Q: What does mBEEF give for Sn2TiO4 [P42/mbc] (+3% strain along [110], no Poisson relaxation)?
A: The calculated band gap is 1.35 eV.
Experiment gives Sn2TiO4 (P42/mbc) an optical gap of 1.5 eV (roughly, the onset of the photovoltage, at an unstated temperature, by surface photovoltage spectroscopy, on a powder).

Q: What does r2SCANh give for Cd5BeS3Te3 [Cm] (-2.4% biaxial strain parallel to (001))?
A: The calculated band gap is 1.68 eV.